Computed values

| formula | symmetry | system | theory | remark | result | measured |
|---|---|---|---|---|---|---|
| zinc-blende aluminum monophosphide | - | +2.25% shear, axes [110] and [001] | PET-OMAD-S (machine-learned potential) | without LO-TO splitting | highest Γ-point phonon frequency 434 cm⁻¹ | unstrained AlP (F-43m): zone-centre TO phonon = 54.6 meV (300 K) |
| fluorite magnesium difluoride | No. 225 | uniaxial [110] strain of -3% | rSCAN | - | atomic volume 9.7 A^3/atom | unstrained MgF2 (P42/mnm): volume = 10.73 Å³/atom (diffraction) |
| Sn4Si4C5Ge3 | No. 156 | external pressure of 1.5 GPa | DFT (LDA) | - | atomic volume 16.1 A^3/atom | - |
| Pt3Pd2Ni2 | No. 160 | - | EAM (force field) | - | lowest zone-center optical phonon frequency (negative if imaginary) 39.76 cm⁻¹ | - |